{"formula": "Cu3AsSe4", "sg": "I-42m", "case": "Ge substituting for As, 1 in 4", "xc": "MACE-MPA-0 (machine-learned potential)", "substitution energy [eV]": -0.89}
{"formula": "titanium dioxide-B", "case": "(001) facet, 19.0 Å film", "xc": "PBEsol", "remark": "doubtful: the k-points may have missed a band edge, or a crossing of bands", "ionization energy [eV]": 7.01, "measured": "TiO2 (P42/mnm): ionisation energy 7.36 eV (single crystal, (001) face, photoelectron spectroscopy)"}
{"formula": "cadmium oxide (CdO)", "case": "(001) film, about 7 Å thick, with Cu for the outermost Cd", "xc": "PBEsol", "work function [eV]": 5.80}
{"formula": "Si2CGe", "sg": "Cm", "case": "(010) surface, 3.4 Å film", "xc": "PBE", "electron affinity (EA) [eV]": 4.02}
{"formula": "Ge2STe", "sg": "Pm", "case": "Al substituting for Ge (2-fold site), under +0.8% of biaxial strain in the (001) plane (on the ordered crystal's own axes), 1 in 16", "xc": "PBE", "cell parameter a [Å]": 4.384, "b lattice parameter [Å]": 4.039, "c-axis lattice parameter [Å]": 5.918, "average distance from the dopant site to its 2 nearest neighbors [Å]": 2.391, "relative change in volume per atom [%]": -2.369}
{"formula": "Li2AgAl", "sg": "#216", "case": "(110) facet, 6.6 Å film", "xc": "PBE", "remark": "doubtful: it includes the strain energy of another functional's geometry", "surface formation energy [J/m²]": 0.91}
{"formula": "ferroelectric sodium nitrite", "xc": "r2SCAN", "cell parameter a [Å]": 3.457, "b lattice parameter [Å]": 5.383, "c-axis lattice parameter [Å]": 5.498, "measured": "a = 3.642, b = 5.375, c = 5.653 Å (diffraction, on the paper's own axes)"}
{"formula": "2H-aluminum phosphide", "case": "(11-20) facet, 3.9 Å film", "xc": "MACE-MPA-0+D3(BJ) (machine-learned potential)", "surface formation energy [J/m²]": 0.95}
{"formula": "LuCuNI", "sg": "P3m1", "case": "(11-20) surface, 3.7 Å film", "xc": "PBEsol", "electron affinity (EA) [eV]": 2.54}
{"formula": "lutetium fluoride (LuF3)", "sg": "#165", "case": "(0001) facet, 3.4 Å film", "xc": "PBE", "electron affinity (EA) [eV]": 2.66}
{"formula": "sinoite (disilicon dinitride oxide)", "case": "(110) facet, 9.4 Å film", "xc": "r2SCAN", "surface formation energy [J/m²]": 2.03}
{"formula": "corundum-type gallium(III) oxide", "case": "(0001) facet, 9.0 Å film", "xc": "rVV10", "electron affinity (EA) [eV]": 4.26, "measured": "Ga2O3 (β): electron affinity 4 eV (bulk)"}
{"formula": "ordered Ge0.5Si0.5O2", "sg": "#4", "xc": "HSE06@PBE", "calculated energy gap [eV]": 5.72}
{"formula": "Li2CuS2", "sg": "P-4m2", "case": "neutral Li vacancy (site 1 of 2), under -1.5% of biaxial strain in the (001) plane (on the ordered crystal's own axes), 30-atom cell, from the pure elements", "xc": "SevenNet-l3i5 (machine-learned potential)", "formation energy [eV]": 2.90}
{"formula": "Ge3C", "sg": "P3m1", "case": "(11-20) surface, 9.0 Å film", "xc": "PBEsol", "surface formation energy [J/m²]": 0.49}
{"formula": "BiSbSe2Te", "case": "iodine dopant on a tellurium site in a sheet, 1 in 7", "xc": "r2SCAN", "substitution energy [eV]": 0.09}
{"formula": "ordered Sn0.25Ge0.75", "sg": "#156", "case": "neutral tin vacancy (site 2 of 2), 32-atom cell, Ge-rich", "xc": "r2SCAN", "remark": "doubtful", "formation energy [eV]": 0.73}
{"formula": "ordered InTe0.25Se0.5S0.25", "sg": "#156", "case": "neutral indium vacancy (site 3 of 4), 32-atom cell, from the pure elements", "xc": "vdW-DF2", "remark": "doubtful: it includes the strain energy of another functional's geometry", "formation energy [eV]": 1.74}
{"formula": "silver (Ag)", "sg": "#12", "xc": "SCC-DFTB (tight binding)", "DOS near E_F (about ±0.2 eV) [states/eV per atom]": 0.336, "average v_F [10⁵ m/s]": 11.67}
{"formula": "ordered Hg0.4Zn0.6S0.8Se0.2", "sg": "#8", "case": "neutral zinc antisite on the mercury site (next to 4 S), 30-atom cell, from the pure elements", "xc": "PBEsol", "formation energy [eV]": -1.37}
{"formula": "RuNi2Al3", "sg": "#65", "case": "(100) facet, 4.0 Å film", "xc": "r2SCAN", "DOS near E_F (about ±0.2 eV) [states/eV per atom]": 0.669}
{"formula": "Ti2GeSi3", "sg": "P2", "case": "Bi substituting for Ge (site 1 of 2), 1 in 6", "xc": "MACE-MPA-0 (machine-learned potential)", "substitution energy [eV]": 1.95}
{"formula": "2H-MoSSe", "sg": "#186", "case": "phosphorus dopant on a sulfur site, under +1.5% of biaxial strain in the (0001) plane, 1 in 8", "xc": "r2SCAN", "remark": "doubtful: it includes the strain energy of another functional's geometry", "substitution energy [eV]": 1.73}
{"formula": "Mg4ZnO5", "sg": "C2/m", "xc": "r2SCAN", "V/N [Å^3/atom]": 9.3}